tetragonal intermetallic Ta3Al5 (space group P4/mmm, #123), Ga replacing Al (GaAl) (next to 8 Al and 4 Ta), 1 in 20 | DFT (PBEsol) | energy of substitution: 0.05 eV
alpha-quartz GeO2 (space group P3221), (0001) surface, 7.6 Å film | DFT (PBE) | surface energy σ: 0.85 J m-2
monoclinic GeSiN2O (space group P21, #4), (001) slab, 19.3 Å film | HSE06@PBE | ionization energy: 7.47 eV
CdPSe3 (space group R-3) | r2SCAN+D3(BJ) | E_form: -0.42 eV per atom
monoclinic IrCoGeSi (space group P21, #4), (100) slab, 9.4 Å film | r2SCAN meta-GGA | surface energy σ: 1.27 J m-2
rock-salt ScN | PET-OMat-S (machine-learned potential) | cell volume per atom: 11.5 Å³ per atom [observed: volume = 10.94 Å³/atom (diffraction)]
monoclinic RuNiSi (ruthenium nickel silicide) (space group Pm, #6), neutral Si-on-Ru antisite defect (SiRu) (site 1 of 4), 24-atom cell | DFT (PBEsol) | average outward breathing displacement of the defect's nearest neighbours: -0.014 angstrom | maximum host-atom displacement: 0.347 angstrom
rhombohedral ScCdInO4 (scandium cadmium indium oxide) (space group R3m, #160), (11-20) slab, 8.5 Å film | r2SCAN meta-GGA | surface energy σ: 1.13 J m-2
Ga3NAs2 (space group P3m1), (11-20) surface, 5.6 Å film | MS2 | ionization energy: 5.22 eV
tetragonal intermetallic LuCu5 (space group I-4m2, #119), Zr replacing Lu (ZrLu), under -2% of biaxial strain in the (001) plane, 1 in 4 | DFT (PBE) | DOS near E_F (about ±0.4 eV): 0.447 states/eV per atom
cubic Ba2TiZrO6 (barium titanium zirconium oxide) (space group Fm-3m, #225), Bi replacing Zr (BiZr), 1 in 4 | MACE-MPA-0 (machine-learned potential) | energy of substitution: 7.34 eV
SnSiO4 (space group P2) | HSEsol | calculated VBM–CBM gap: 4.45 eV
hcp Co (space group P63/mmc), (10-10) surface, 10.8 Å film | MEAM (force field) | surface energy σ: 2.12 J m-2 [observed: Co (β (HCP), P63/mmc): mean surface energy = 2.1 J/m²]
trigonal CaCd2As2 (calcium cadmium arsenide) (space group P-3m1, #164), (11-20) slab, 6.7 Å film | GLLB-SC | calculated VBM–CBM gap: 0.97 eV
schafarzikite-type NiSb2O4, Ge replacing Sb (GeSb), 1 in 8 | DFT (PBEsol) (remark: not the ground state) | net μ_spin per cell: 7 μ_B | largest single-site spin moment (m_max): 1.343 μ_B
tetragonal AlHf2VO8 (aluminum hafnium vanadium oxide) (space group I-4, #82), neutral Hf vacancy (Vac_Hf) (site 1 of 2), 24-atom cell | DFT (PBE) | average outward breathing displacement of the defect's nearest neighbours: 0.194 angstrom | maximum host-atom displacement: 0.531 angstrom
TlAg3 (space group Fm-3m) | DFT (PBEsol) | cell volume per atom: 18.6 Å³ per atom
chalcopyrite CuGaTe2, (110) slab, 6.5 Å film | r2SCAN meta-GGA | ionization energy: 5.12 eV
KNi2Se2 (space group I4/mmm), Rb substituting for K, 1 in 5 | DFT (PBEsol) | DOS near E_F (about ±0.4 eV): 1.051 states/eV per atom
rhombohedral intermetallic Fe5Ni (space group R-3m, #166), (11-20) slab, 7.8 Å film | DFT (PBE) | mean NN distance: 2.336 angstrom | film thickness measured between the outermost atomic centers: 5.926 angstrom | minimum nearest-neighbour distance: 2.213 angstrom
hexagonal ZrNb3B8 (zirconium niobium boride) (space group P6/mmm, #191) | DFT (PBE) | DOS near E_F (about ±0.4 eV): 0.304 states/eV per atom | maximum phonon frequency at Γ (simulation cell): 786.8 cm⁻¹ | ΔE_mix vs. P6/mmm ZrB2 and P6/mmm NbB2: 2.097 meV per atom
rhombohedral ordered Al0.8Ga0.2N (space group R3m, #160), neutral Ga vacancy (VGa), 40-atom cell, from the pure elements | DFT (PBEsol) | energy of formation: 7.53 eV
monoclinic TiTaSi4 (titanium tantalum silicide) (space group P21/m, #11) | RPBE | DOS near E_F (about ±0.4 eV): 0.397 states/eV per atom
trigonal intermetallic NiZnSn2 (space group P-3m1, #164), Ag replacing Zn (AgZn), under -2% of biaxial strain in the (0001) plane, 16.7% Ag | DFT (PBE) | DOS near E_F (about ±0.4 eV): 0.394 states/eV per atom
monoclinic ordered Hf0.5Ti0.5O2 (space group P21/m, #11), (010) slab, 3.6 Å film | DFT (PBE) | calculated VBM–CBM gap: 3.80 eV [observed: Hf0.5Ti0.5O2 (orthorhombic, Pbcn): optical gap = 3.42 eV (film, as deposited, indirect allowed transition, XPS Hf:Ti 0.48:0.52, optical absorption)]
tetragonal ordered Ta0.5Nb0.5Ru3 (space group P4/mmm, #123), neutral Ta vacancy (VTa), 32-atom cell, from the pure elements | MS2 (remark: doubtful: it includes the strain energy of another functional's geometry) | energy of formation: 5.03 eV
tetragonal ordered Hf0.25Ti0.75 (space group P4/mmm, #123), (110) slab, 8.5 Å film | DFT-LDA (remark: doubtful: it includes the strain energy of another functional's geometry) | surface energy σ: 1.98 J m-2
cubic Sr4Zr3TiO12 (strontium zirconium titanium oxide) (space group Im-3m, #229) | SevenNet-0+D3(BJ) (machine-learned potential) | E_form: -3.28 eV per atom
rhombohedral NaBiS2 (sodium bismuth sulfide) (space group R-3m, #166), As replacing S (AsS), 1 in 14 | DFT-LDA (remark: doubtful: the moment doesn't fit the electron count, so bands are partly filled on this k-mesh) | calculated largest gap near E_F: 1.143 eV | calculated HOMO-LUMO gap: 0.000 eV [observed: NaBiS2 (alloy, Fm-3m): band gap = 1.4 eV (nanostructure, optical absorption)]
tetragonal SnO | PBE+D3(BJ) | E_form: -1.34 eV per atom [observed: formation enthalpy = -1.48 eV/atom (single crystal, 298 K)]
lime (CaO), (001) slab, 4.8 Å film | DFT (PBE) | ionization energy: 3.91 eV
monoclinic Ti2C (titanium carbide) (space group C2/m, #12), O replacing C (OC), 1 in 12 | DFT (PBE) | cell length a: 5.329 angstrom | lattice parameter b: 3.078 angstrom | lattice parameter c: 5.132 angstrom | average bond length at the dopant site (6 nearest neighbors): 2.120 angstrom | relative change in volume per atom: -0.579 %